Calculated properties

At the r²SCAN level, CdMgBaAs2 (space group I-4m2, #119) shows a volume of 26 Å³ per atom.
According to GGA-PBE, Lu2Rb3Br9 (space group P-3m1, #164) has a volume of 37 Å³ per atom.
According to r2SCAN+rVV10, CaMn2P2 (space group P-3m1) has a volume of 19 Å³ per atom.
At the GGA-PBE level, PtBaSi (space group P213, #198) shows a volume of 25 Å³ per atom.
According to GGA-PBE, VZr5Sb3 (space group P63/mcm, #193) has a volume of 21 Å³ per atom.
At the r²SCAN level, Al2Th3C2 (space group I4/mmm, #139) shows a volume of 21 Å³ per atom.
According to LDA, Pt6LaB4 (space group P6/mmm, #191) has a volume of 15 Å³ per atom.
According to r²SCAN, LaWO3 (space group Pnma) has a volume of 13 Å³ per atom.
At the r2SCAN+U level, MnCsO2 (space group P41212, #92) shows a volume of 19 Å³ per atom.
According to r²SCAN, Ta2ThCsN5 (space group P4/mmm, #123) has a volume of 15 Å³ per atom.
At the r²SCAN level, NiZrScC3 (space group P4/nmm, #129) shows a volume of 11 Å³ per atom.
At the r2SCAN+rVV10 level, tetragonal Cr2CuO4 (space group I41/amd, #141) shows a volume of 10 Å³ per atom. Experiment gives it a volume of 10.13 Å³/atom (295 K, diffraction).